Crystal & Space group & System & Method & Result & lab value \\
\hline
α-tin(II) oxide & - & nitrogen incorporated on the oxygen sublattice, 12.5% N doping & r2SCAN+D3(BJ) & length of lattice vector a 3.773 Å; cell parameter along the c axis 4.705 Å; average nearest-neighbor distance at the 4-coordinate dopant site 2.163 Å; relative variation of the volume per atom -2.858 % & - \\
Ba4Ti2PtO10 & Cmce & - & GGA-PBEsol & length of lattice vector a 5.743 Å; cell length b 13.27 Å; cell parameter along the c axis 13.05 Å & a = 5.77, b = 13.33, c = 13.09 Å (on the paper's own axes) \\